Calculated properties

## HfTi3Ir4 (space group Imm2)
PET-OMat-S (machine-learned potential) results
average volume per atom: 15.7 Å3/atom

## RhCu2Al (space group P4/mmm)
r2SCAN+SOC results
average volume per atom: 12.5 Å3/atom

## RhNiIn2 (space group Fm-3m)
PET-OMat-S (machine-learned potential) results
average volume per atom: 16.4 Å3/atom

## MgCd3Pd6Si2 (space group R3m)
BEEF-vdW results
average volume per atom: 17.1 Å3/atom

## Mo6Mn4CoPd (space group I4/mmm)
PBEsol results
average volume per atom: 13.3 Å3/atom

## BaPt4Mg (space group F-43m)
MS-PBEl results
average volume per atom: 19.0 Å3/atom

## Li2RaGeSe4 (space group I-42m)
r2SCAN+SOC results
average volume per atom: 26.9 Å3/atom

## Ni2GaAl (space group P63/mmc)
r2SCAN results
average volume per atom: 12.7 Å3/atom

## BeHg2ZnTe4 (space group R3m)
r2SCAN results
average volume per atom: 30.4 Å3/atom

## V2MoWO10 (space group P-4)
rVV10 results
remark: not the ground state
average volume per atom: 13.4 Å3/atom

## PSeCl (space group R3m)
rev-vdW-DF2 results
average volume per atom: 22.3 Å3/atom

## Li2Ga2Se3Te (space group C2)
PET-OMat-S (machine-learned potential) results
average volume per atom: 25.6 Å3/atom

## In2Ga2N3As (space group Pmm2), (010) in-plane biaxial strain of +2.4%
HSE06 results
average volume per atom: 16.3 Å3/atom

## Ag3Tl2BiO6 (space group C2/m), (100) in-plane biaxial strain of +1.6%
PBEsol results
average volume per atom: 16.9 Å3/atom

## LaNiRuSi2 (space group I-4m2)
TM results
average volume per atom: 16.6 Å3/atom

## Sc2InGaN4 (space group Amm2)
PET-MAD-S 1.6 (machine-learned potential) results
average volume per atom: 14.0 Å3/atom

## TaAu (space group P4/mmm)
r2SCAN+rVV10 results
average volume per atom: 17.1 Å3/atom

## Ba2ZrTiO6 (space group Fm-3m)
rigid-ion Morse (force field) results
average volume per atom: 13.7 Å3/atom

## MgYPdAu (space group F-43m)
r2SCAN results
average volume per atom: 19.7 Å3/atom

## PrFeSi (space group P4/nmm)
SevenNet-0 (machine-learned potential) results
average volume per atom: 19.7 Å3/atom

## Sc6WO12 (space group R-3)
SCAN+rVV10 results
average volume per atom: 11.3 Å3/atom
measured: volume = 11.64 Å³/atom (diffraction)

## L12 Ni3Sn (space group Pm-3m), uniaxial strain ε = +0.8% along [001]
HSE06 results
average volume per atom: 12.5 Å3/atom
measured: unstrained Ni3Sn (Pm-3m): volume = 13.03 Å³/atom (diffraction)

## Li2ZrI6 (space group R-3)
LDA results
average volume per atom: 31.0 Å3/atom

## ZnHg3Se4 (space group Amm2)
r2SCAN results
average volume per atom: 29.2 Å3/atom